Calculated properties

With sX-LDA, we obtain for orthorhombic MgCdPb2O4 (space group Pmm2) an energy at which optical absorption first reaches 10 per micrometre of 2.622 eV, a R(589 nm) of 19.89 %, a real part of the complex refractive index at 589 nm of 2.610, an absorption index k at 589 nm of 0.000, a real part of the complex refractive index at 193 nm of 1.959 and an absorption index k at 193 nm of 1.427.

Calculations on tetragonal Mg3WPd12 (space group P4/mmm) with DFT-LDA yield a D(E) averaged from about 0.4 eV below to about 0.4 eV above E_F of 0.723 states/eV per atom.

With DFT (PBEsol), we obtain for tetragonal Cs2TlCl5 (space group I4mm) (uniaxially strained by -1.5% along [110]) a volume of 35.5 Å³/atom. Measurements on unstrained Cs2TlCl5 (Pnma) find a volume of 32.49 Å³/atom (diffraction).

Calculations on rhombohedral Ga3Al5PAs7 (space group R3m) (external pressure of 4.5 GPa) with HSE06 hybrid DFT yield a change in cell volume of -5.160 %.

With RS-DDH, we obtain for orthorhombic SiS2 (space group Ibam) (-4.5% biaxial strain in the (010) plane) (remark: doubtful: the result may owe much to the strain of another method's geometry) an energy at which optical absorption first reaches 10 per micrometre of 5.925 eV, a R(589 nm) of 12.08 %, a real part of the complex refractive index at 589 nm of 2.065, a real part of the complex refractive index at 193 nm of 2.669 and an absorption index k at 193 nm of 0.300.

Calculations on triclinic KIBr6 (space group P-1) with DFT (PBEsol) yield a formation energy per atom of -0.70 eV/atom.

With SOGGA11, we obtain for InGa2AlP4 (space group P-42m) a single-crystal elastic constant C33 of 116.4 GPa, a single-crystal elastic constant C44 of 45.19 GPa, a Poisson's ratio (Voigt–Reuss–Hill average) of 0.307, a Vickers hardness H_V from an empirical formula of 5.376 GPa, a longitudinal sound velocity v_l (polycrystalline) of 5.745 km s⁻¹ and a transverse elastic wave velocity in the polycrystal of 3.032 km s⁻¹.

Calculations on Na4CdAs2 (space group R-3m) with DFT (PBEsol) yield a lowest zone-centre optic mode frequency (negative when imaginary) of 33.65 cm-1.

With OFR2, we obtain for ScP (space group P63/mmc) a formation energy per atom of -1.50 eV/atom. As measured, ScP (Fm-3m) has a formation enthalpy of -343 kJ/mol (298 K, Knudsen effusion at 1767-2209 K).

Calculations on 2H-GeC ((0001) in-plane biaxial strain of -2.25%) with LDA (VWN) yield a calculated lowest direct band-gap energy E_dir of 3.567 eV.

With PET-OMat-S (machine-learned potential), we obtain for trigonal NbMoSiC3 (space group P3m1) (P3m1 configuration, 36% heteroatomic pairs) (remark: doubtful: a label or description may not fit the structure that was computed) a relative energy taking the P3m1 atomic ordering with 14% unlike-species pairs as zero of -4.414 meV atom⁻¹.

With DFT (PBEsol), we obtain for tetragonal Mg2ZrNi4Ge (space group P4/mmm) (in the Mg2ZrRh4Ge lattice) a D(E) averaged from about 0.2 eV below to about 0.2 eV above E_F of 0.708 states/eV per atom.

With PET-OMAD-S+D3(BJ) (machine-learned potential), we obtain for coronene (C24H12) (external pressure of 3 GPa) a lowest zone-centre optic mode frequency (negative when imaginary) of 54.22 cm-1.

Calculations on rhombohedral Lu8O8H7F (space group R3m) (external pressure of 10 GPa) with r²SCAN+SOC yield a calculated lowest direct band-gap energy E_dir of 3.407 eV.

Calculations on monoclinic HfTiMo2N2 (space group Pm) (shear strain of +2.25% between the [001] and [010] directions) with LAK yield a D(E) averaged from about 0.2 eV below to about 0.2 eV above E_F of 0.419 states/eV per atom.

Calculations on CdI2-type ZrTe2 (uniaxially strained by -1% along [11-20]) with r²SCAN+D3(BJ) yield a lattice parameter a of 3.979 angstrom, a unit-cell edge length c of 6.720 angstrom, a calculated density of 6.282 g/cc, an average nearest-neighbour interatomic distance of 2.897 angstrom, a min. Te–1NN distance of 2.897 angstrom and a d_max from Te to its first coordination shell of 2.904 angstrom. Measurements on unstrained ZrTe2 (CdI2 type, P-3m1) find a = 3.952 Å. Measurements on unstrained ZrTe2 (P-3m1) find a density of 6.38 g/cm³.